Calculated properties

PdNi3 [Cmmm] / WC / net magnetic moment 0.6 μB per atom [experimental value: Ni0.75Pd0.25 (alloy, Fm-3m): saturation moment per atom = 0.59 μB]
Cu2CdSnO4 [P-3m1], at 16 GPa / LDA (VWN) / net magnetic moment 0.0 μB per atom
Mg9GdPb4 [I4/mcm] / PBE+U / net magnetic moment 0.6 μB per atom
tetragonal GdCo4B4 [P42/nmc], +2.4% uniaxial strain along [110], other dimensions held / DFT (PBE) / net magnetic moment 0.8 μB per atom
tetrataenite (NiFe), started as Cmmm / DFT-LDA / net magnetic moment 1.6 μB per atom [experimental value: NiFe (alloy, Fm-3m): saturation moment per atom = 1.64 μB (magnetic induction)]
LiBiCr2O6 [Cmm2] / DFT (r2SCAN) / net magnetic moment 0.4 μB per atom
rhombohedral SbFeSe3 [R3], -0.8% uniaxial strain along [11-20] / DFT (PBEsol) / net magnetic moment 0.0 μB per atom
VC [P-6m2] / TPSS / net magnetic moment 0.3 μB per atom
orthorhombic SnFeGe [Ima2], spins ferromagnetic / DFT (PBE) / net magnetic moment 0.5 μB per atom
VSnSe4 [P-3m1] / DFT-LDA / net magnetic moment 0.2 μB per atom
monoclinic LiVF4 [P21/c] / DFT (r2SCAN) / net magnetic moment 0.3 μB per atom
H2MnO2, ultrathin sheet, +2% biaxial strain in its plane / DFT (PBEsol) / net magnetic moment 1.0 μB per atom